wurtzite InP (P63mc), -1% biaxial strain in the (11-20) plane / Vashishta (force field) / volume: 26 Å³ per atom [expt.: unstrained InP (F-43m): volume 25.27 Å³/atom (diffraction)]
MgAl2 (Fd-3m), +0.75% biaxial strain in the (001) plane / MEAM (force field) / volume: 19 Å³ per atom
ScRh3Co3P4 (Pm, #6) / PBEsol / shortest distance from Co to its first shell of neighbours: 2.167 Å / longest distance from Co to its first shell of neighbours: 2.815 Å
alpha-sodium aluminum hydride, (001) plane strained biaxially by -1.5% / PBE / calculated smallest direct gap: 4.784 eV
W2Sn2SSe7 (P3m1) / PBE+D3(BJ) / density of states within about 0.4 eV of the Fermi level: 0.244 states/eV per atom
KFeTi3O8 (Cm, #8) / PBE+U / lattice constant a: 14.37 Å / lattice constant b: 3.009 Å / lattice constant c: 10.19 Å / β of the conventional cell: 134.5 °
InBAl2As4 (Pm), -1.6% uniaxial strain along [100] / LDA / longest distance from In to its first shell of neighbours: 2.557 Å / mean transverse strain: 0.552 %
Mg2Zn3O5 (R3m), +2.4% biaxial strain in the (0001) plane, other dimensions held / PET-OMat-S (machine-learned potential) / energy relative to the unstrained cell: 12.36 meV/atom / mean in-plane stress, positive in tension: 6.369 GPa